GaScCaC2 (P-4m2) by SevenNet-0 (machine-learned potential) → E_form 0.72 eV atom⁻¹
InAg4Y (F-43m), -1.5% biaxial strain in the (001) plane by DFT (r2SCAN) (remark: doubtful) → electronic density of states near the Fermi level (within about 0.2 eV) 0.063 states/eV per atom
ZnCdO2 (P4/mmm) by DFT (PBEsol) → density 7.505 g/cm^3, average nearest-neighbour interatomic distance 2.259 Å, lattice constant a 3.205 Å, length of lattice vector c 4.518 Å, average Zn-site bond length (6 nearest neighbors) 2.264 Å
TaIrTe4 (Pmn21), +1% biaxial strain in the (001) plane by PBE+D3(BJ) → E(ε) − E(0) 1.595 meV/atom, average in-plane normal stress (+ tensile, − compressive) 1.034 GPa
GaInAl2S6 (P-6m2) by DFT (PBEsol) → V/N 20.4 Å3/atom
HfSi2O6 (C222), at 12 GPa by DFT (PBE) (remark: doubtful) → orientationally averaged effective hole mass (harmonic average) 2.144 m0
W2NbTaSe8 (Pm) by DFT (PBEsol) → V/N 20.1 Å3/atom
SnGe3Se4 (Cc) by rev-vdW-DF2 → conduction-band effective mass 0.22 m0
PbGeO2 (Cm) by DFT (LDA) → V/N 16.1 Å3/atom
ε-TiH2 (I4/mmm) by SevenNet-0 (machine-learned potential) → energy relative to the fluorite phase 0.00 meV/atom
Al3In2As5 (R3m), -3% biaxial strain in the (0001) plane by DFT (PBEsol) → V/N 23.9 Å3/atom
Nb2TaTi3C6 (P-6m2) by DFT (LDA) → electronic density of states near the Fermi level (within about 0.4 eV) 0.433 states/eV per atom
MnFeAuAl (F-43m), on the lattice of MnFeNiAl by DFT (PBEsol) → net spin moment 1.17 Bohr magnetons per atom
SnTiPb2O6 (P4/mmm), at 5 GPa by PET-OMat-S (machine-learned potential) → V/N 12.9 Å3/atom
Cs2PNO6 (Pm), -1% biaxial strain in the (100) plane by DFT (PBEsol) → E(ε) − E(0) 0.213 meV/atom, average in-plane normal stress (+ tensile, − compressive) -0.110 GPa
Mo3WS6Se2 (Cm), at 1.5 GPa by GFN1-xTB (tight binding) (remark: doubtful: it relaxed to a cell whose proportions differ from the given one's by over 8%) → orientationally averaged effective hole mass (harmonic average) 0.838 m0
NbScP2Cl2 (Pm) by PBE+D3(BJ) → E_form -1.09 eV atom⁻¹
Ga2SbPAs2 (I-4m2) by PW91 → electronic density of states near the Fermi level (within about 0.2 eV) 0.415 states/eV per atom
SnTiBa2O6 (I4/mmm), on the lattice of Sr2TiSnO6 by DFT (PBEsol) → average nearest-neighbour interatomic distance 2.115 Å, average Ba-site bond length (12 nearest neighbors) 2.806 Å
GaAlSc2O6 (R3) by DFT (PBEsol) (remark: doubtful) → orientationally averaged effective hole mass (harmonic average) 1.249 m0
wurtzite CdTe (P63mc), +1% biaxial strain in the (11-20) plane by PBE0 → calculated band-gap energy 2.04 eV [experiment: CdTe (P63mc): band gap 1.47 eV (film, UV-Vis absorption)]
BiSb3Se6 (R3m), -4.5% biaxial strain in the (0001) plane, other dimensions held by DFT (LDA) → E(ε) − E(0) 48.38 meV/atom, average in-plane normal stress (+ tensile, − compressive) -7.215 GPa
cubic BaPbO3 (Pm-3m) by LAK → V/N 16.5 Å3/atom [experiment: BaPbO3 (C2/m): volume 15.47 Å³/atom (diffraction)]
GaIn3S4 (I422), at 0.5 GPa by DFT (r2SCAN) → lattice constant a 7.676 Å, length of lattice vector c 6.558 Å, density 4.662 g/cm^3, average nearest-neighbour interatomic distance 2.687 Å, average S-site bond length (2 nearest neighbors) 2.490 Å
In6PN5 (P31m) by GFN1-xTB (tight binding) (remark: without LO-TO splitting) → top zone-centre optical mode 429 cm⁻¹
In7P4As3 (R3m) by GFN1-xTB (tight binding) (remark: without LO-TO splitting) → top zone-centre optical mode 347 cm⁻¹
antifluorite K2O (Fm-3m) by DFT (PBEsol) → density 2.447 g/cm^3, average nearest-neighbour interatomic distance 2.748 Å, lattice constant a 6.347 Å, average K-site bond length (4 nearest neighbors) 2.748 Å [experiment: density 2.32 g/cm³ (cubic, 298 K), a = 6.45 Å (anti-fluorite, 298 K)]
TiZrH2 (Pm), +1.5% biaxial strain in the (001) plane by DFT (PBE) → longest Zr–X distance (X = first-shell neighbor) 2.048 Å, lattice strain Δd/d0 of the (001) planes -1.176 %
ReHf3S8 (P-6m2), at 1.5 GPa by PBE+D3(BJ) → V/N 19.7 Å3/atom
Cu17Pd4Mn7 (P4mm) by DFT (PBE) → max. atomic spin moment ms 3.780 Bohr magnetons
In2SnGeO6 (P-6m2), at 16 GPa by DFT (PBE) (remark: doubtful) → length of lattice vector c 12.04 Å
BeCd3S2Se2 (P3m1) by RPBE → E_form -0.61 eV atom⁻¹